Compound & Space group & System & Theory & Remark & Result & experiment \\
\hline
Cu1 Fe2 Mn1 Te4 & P-42m & - & PBEsol & not the ground state & ΔH$_{f}$ 0.07 eV/atom & - \\
Br1 N3 Pb1 & P2$_{1}$/m & - & PBEsol & - & Debye temperature derived from elastic moduli 227.0 K & - \\
Au3 Sn2 Yb2 & C2/m & neutral V$_\text{Yb}$ (next to 7 Au, 6 Sn and 1 Yb), 42-atom host supercell & PBEsol & doubtful: the average over energy may be far from the value at the Fermi level itself, and can even change the other way & density of states N(E) averaged over approximately E$_{F}$ ± 0.4 eV 3.754 states/eV per atom & - \\
Ca1 Ga2 Ru1(11-20) slab & R-3m & 8.4-Å-thick slab & PBEsol & - & vacuum work function 4.29 eV & - \\
Mo1 S1 Se3 W1 & P2$_{1}$/m & 2D slab, 2-layer & r2SCAN+D3(BJ)-ATM & - & ionisation energy 5.07 eV & - \\
Cr & Im-3m & Co substituting for Cr, 6.25% Co & SCAN+rVV10 & doubtful & density of states N(E) averaged over approximately E$_{F}$ ± 0.4 eV 0.408 states/eV per atom; spin polarization P close to the Fermi level 47.58 %; M$_{tot}$ per cell 2.98 μ_B; largest local magnetic moment (spin contribution) 2.060 μ_B & - \\
rosiaite-type manganese antimonate & - & neutral Mn$_\text{i}$, 27-atom host supercell & PBE0-1/3 & - & theoretical widest gap in the density of states around E$_{F}$ 2.858 eV; theoretical HOMO-LUMO gap 2.858 eV; M$_{tot}$ per cell 20 μ_B; largest local magnetic moment (spin contribution) 4.387 μ_B & MnSb2O6 (P321): band gap 1.78 eV (nanostructure, photoacoustic spectroscopy) \\
Ni3 Ti5(110) slab & P4/mmm & 6.3-Å-thick slab & HSE06 & - & vacuum work function 3.84 eV & - \\
Ni2 Te1 Y2 & P-6m2 & neutral V$_\text{Te}$, 35 atoms per supercell, pure elements as reference & r²SCAN & - & energy of formation 3.40 eV & - \\
Mg3TiRh4 & P4/mmm & Pt substituting for Rh, 1 in 16 & r²SCAN & - & a 4.346 Å; c 6.196 Å; average bond length at the dopant site (14 nearest neighbors) 2.856 Å; relative change in volume per atom 0.262 % & - \\
Ru1 Ta2(110) slab & P4/mmm & 9.0-Å-thick slab & LDA & - & density of states N(E) averaged over approximately E$_{F}$ ± 0.2 eV 0.948 states/eV per atom & - \\
Au1 Hf1 Pd2(110) slab & P4/mmm & 4.8-Å-thick slab & PBEsol & - & theoretical band-gap energy 0.00 eV & - \\
Po1 Ti1(11-20) slab & P6$_{3}$/mmc & 5.6-Å-thick slab & r2SCAN+D3(BJ)+SOC & - & density of states N(E) averaged over approximately E$_{F}$ ± 0.4 eV 1.000 states/eV per atom & - \\
C1 Sb1 Ti2(11-20) slab & R-3m & 4.8-Å-thick slab & PBEsol+DMFT & - & largest lasting magnetic moment of any d shell in the paramagnetic regime 0.252 μ_B; largest equal-time local magnetic moment of any d shell 1.604 μ_B; quasiparticle mass enhancement 1.216 & - \\
ScRu4Sn6 & I-42m & (001) surface, 14.6 Å film & optB86b-vdW & doubtful: it includes the strain energy of another functional's geometry & γ$_{surf}$ 1.66 J/m² & - \\
Al3 Co1 Mg2 & P6$_{3}$/mmc & - & r2SCAN-L & - & density of states N(E) averaged over approximately E$_{F}$ ± 0.4 eV 0.512 states/eV per atom & - \\
Na2SiTeO6 & R3 & Se substituting for Te, 1 in 4 & HSE06 & - & a 4.926 Å; c 15.99 Å; average bond length at the dopant site (6 nearest neighbors) 1.801 Å; relative change in volume per atom -1.923 % & - \\
Au1 Ni2 Sb2 Sn2 & R-3m & - & MACE-MPA-0 (machine-learned potential) & - & ΔH$_{f}$ -0.17 eV/atom & - \\
Ca2 I6 Mn1 & - & Cu$_\text{Mn}$ in a sheet, 1/4 substitution & r2SCAN+rVV10 & - & M$_{tot}$ per cell 16 μ_B; largest local magnetic moment (spin contribution) 4.654 μ_B & - \\
β-UCdO$_{4}$(010) slab & - & 14.1-Å-thick slab & SOGGA & doubtful: it includes the strain energy of another functional's geometry & γ$_{surf}$ 0.30 J/m² & - \\
Ge2 Si3(110) slab & C2/c & H-passivated thin film, t = 4.7 Å & PBEsol & - & EA 2.83 eV & - \\
Al2 Au8 Mg1 & P-1 & neutral Mg$_\text{i}$, 33 atoms per supercell, pure elements as reference & PBEsol & - & energy of formation -0.59 eV & - \\
Ga4 Sc1 Ti2(101) slab & I4/mmm & 4.2-Å-thick slab & r2SCAN+SOC & - & vacuum work function 4.41 eV & - \\
Ti2Pd2Ag & P4/mbm & (100) surface, 14.8 Å film & r2SCAN+D3(BJ)-ATM & - & vacuum work function 3.92 eV & - \\
Sc2 Zn2 Zr3(11-20) slab & R3m & 11.9-Å-thick slab & r²SCAN & - & density of states N(E) averaged over approximately E$_{F}$ ± 0.2 eV 0.938 states/eV per atom & - \\
Ruddlesden–Popper NaPrTiO$_{4}$(100) slab & - & 3.7-Å-thick slab & r²SCAN & - & ionisation energy 3.35 eV & - \\
Ba1 Bi1 Li1 & P6$_{3}$/mmc & S$_\text{Bi}$, 1/8 substitution & LDA & doubtful: it includes the strain energy of another functional's geometry & substitution energy -0.93 eV & - \\
Pd2 Sb1 Te3 & P-3 & neutral Te$_\text{Pd}$ (next to 2 Sb and 4 Te), 36 atoms per supercell, pure elements as reference & PBEsol & - & energy of formation 1.60 eV & - \\
As2 Hf1 Mn1 O8 & I-4m2 & neutral V$_\text{As}$ (site 2 of 2), 36-atom host supercell & DSH & not the ground state; doubtful & theoretical widest gap in the density of states around E$_{F}$ 2.044 eV; theoretical HOMO-LUMO gap 2.044 eV; M$_{tot}$ per cell 10 μ_B; largest local magnetic moment (spin contribution) 4.496 μ_B & - \\
CaV2O5 & P21/m & Ba substituting for Ca, 1 in 4 & r2SCAN+D3(BJ) & - & M$_{tot}$ per cell 0.000 μ_B; largest local magnetic moment (spin contribution) 0.768 μ_B & - \\
Ni7Si & Fm-3m & - & r²SCAN & - & density of states N(E) averaged over approximately E$_{F}$ ± 0.4 eV 0.910 states/eV per atom; spin polarization P close to the Fermi level -57.82 %; largest local magnetic moment (spin contribution) 0.830 μ_B & - \\
beryllium hydride (BeH$_{2}$) & I-42d & (110)-oriented surface, 8.3-Å-thick slab & r2SCAN+rVV10 & - & EA 3.38 eV & - \\